Calculated properties

CoAl<sub>2</sub> intermetallic [Cmcm, #63] by MACE-MPA-0 (machine-learned potential) (remark: doubtful: it relaxed to a cell whose proportions differ from the given one's by over 8%) -> V/N 12.7 Å³ per atom
La2LuAlO6 [C2/m] by DFT-LDA -> V/N 12.3 Å³ per atom
In<sub>3</sub>SbS<sub>2</sub>Se<sub>4</sub> [Cm, #8], +1% uniaxial strain along [100] by PBE+D3(BJ) -> V/N 25.2 Å³ per atom
L10 TiGa [P4/mmm], -1.2% uniaxial strain along [001] by MACE-MPA-0 (machine-learned potential) -> V/N 15.7 Å³ per atom
germanium-III, +1.5% uniaxial strain along [110] by GFN1-xTB (tight binding) -> V/N 22.5 Å³ per atom; vs experimental value: unstrained Ge (P43212): volume 20.45 Å³/atom (diffraction)
hafnium zirconium nitride HfZrN<sub>2</sub> [P4/nmm, #129], -1% biaxial strain in the (001) plane by SevenNet-0 (machine-learned potential) -> V/N 11.9 Å³ per atom
scandium vanadium silicide ScVSi<sub>2</sub> [Pmn2<sub>1</sub>, #31], +2% biaxial strain in the (001) plane by PET-MAD-S 1.6 (machine-learned potential) -> V/N 15.7 Å³ per atom
SrCaMn2O6 [P4/mmm] by MACE-MPA-0 (machine-learned potential) (remark: not the ground state) -> V/N 11.3 Å³ per atom
stishovite (SiO2) [P42/mnm] by DFT (PBE) -> V/N 8.1 Å³ per atom; vs experimental value: volume 7.77 Å³/atom (diffraction)
WC-type molybdenum mononitride, -2% biaxial strain in the (10-10) plane by DFT (PBEsol) -> V/N 9.6 Å³ per atom; vs experimental value: unstrained MoN (P63mc): volume 10.01 Å³/atom (diffraction)
cobalt manganese vanadium oxide CoMnV<sub>2</sub>O<sub>7</sub> [C2, #5], +3% uniaxial strain along [010] by MACE-MPA-0 (machine-learned potential) -> V/N 13.1 Å³ per atom
Mg<sub>3</sub>S<sub>2</sub>Se [P-3m1, #164], -1% biaxial strain in the (11-20) plane by DFT-LDA -> V/N 17.5 Å³ per atom
GeZrO<sub>4</sub> [R-3m, #166] by DFT (PBEsol) -> V/N 10.0 Å³ per atom; vs experimental value: GeZrO4 (I41/a): volume 10.41 Å³/atom (diffraction)
B2 TiRu, +1% uniaxial strain along [001] by SevenNet-l3i5 (machine-learned potential) -> V/N 14.7 Å³ per atom; vs experimental value: unstrained TiRu (Pm-3m): volume 14.47 Å³/atom (diffraction)
In6Ga2Se5S3 [Pm], -2.4% biaxial strain in the (001) plane by DFT-LDA -> V/N 25.5 Å³ per atom
niobium titanium germanide NbTi<sub>3</sub>Ge<sub>4</sub> [Pmmm, #47] by DFT (PBE) -> V/N 16.6 Å³ per atom